First-principles data

1. delafossite AuAlO2 (R-3m): revPBE (remark: doubtful: it includes the strain energy of another functional's geometry) formation energy per atom -1.48 eV per atom
2. rhombohedral Al2 C3 Hf5 (R-3m): SevenNet-0 (machine-learned potential) lowest Γ-point phonon frequency excluding acoustic modes (imaginary reported as negative) 33.48 cm-1
3. tetragonal Fe2 Ga4 Ge4 Mo1 W1 (I-42m): DFT-LDA a 5.616 Å, c-axis length 11.57 Å, calculated density 8.746 g cm⁻³, average nearest-neighbor distance 2.492 Å
4. tetragonal Ga3 In1 N4 (P-4m2), under biaxial strain of +2.4% in the (001) plane: GW (G₀W₀@PBE) theoretical minimum direct band gap 1.557 eV; vs lab value: Ga3 In1 N4 (alloy, P63mc): band gap = 2.55 eV (film, 105 nm, 295 K, optical transmission)